Simulation summary

LiInPo2 (P-4m2) by r2SCAN+rVV10 -> mean atomic volume 35 A^3/atom
Ba3Sn3Bi4 (R-3m) by DFT-r2SCAN -> mean atomic volume 38 A^3/atom
MnRhO2(SeO3) (P-1) by r2SCAN+U+rVV10 -> mean atomic volume 12 A^3/atom
lanthanum tungsten nitride LaW2N3 (C2/m, #12) by DFT-r2SCAN -> mean atomic volume 12 A^3/atom
lanthanum zinc phosphide La4Zn5P (Pmmn, #59) by DFT-r2SCAN -> mean atomic volume 25 A^3/atom
scandium zirconium sulfide Sc7Zr2S11 (P-1, #2) by r2SCAN+rVV10 -> mean atomic volume 19 A^3/atom
(N3S4)(NO3) (P21/c, #14) by rev-vdW-DF2 -> mean atomic volume 16 A^3/atom; vs measured: volume = 16.30 Å³/atom (diffraction)
rubidium cobalt oxide RbCoO2 (C2/c, #15) by r2SCAN+U -> mean atomic volume 16 A^3/atom
ScAl4Bi4 (P-3m1) by r2SCAN+rVV10 -> mean atomic volume 30 A^3/atom
titanium silicide TiSi3 (P4/nmm, #129) by DFT-r2SCAN -> mean atomic volume 15 A^3/atom
Co3B2 (Pnma) by DFT-r2SCAN -> mean atomic volume 9 A^3/atom
iron titanium oxide Fe11Ti4O20 (C2/c, #15) by r2SCAN+U -> mean atomic volume 11 A^3/atom
copper iridium oxide Cu2IrO5 (P-3m1, #164) by DFT-r2SCAN -> mean atomic volume 11 A^3/atom
scandium tin niobium oxide ScSnNbO6 (Pbca, #61) by DFT-r2SCAN -> mean atomic volume 12 A^3/atom
Th3OsH4O4 (P4/mmm) by r2SCAN+rVV10 -> mean atomic volume 12 A^3/atom
cesium copper titanium selenide CsCu3TiSe4 (P21/m, #11) by HSEsol -> mean atomic volume 24 A^3/atom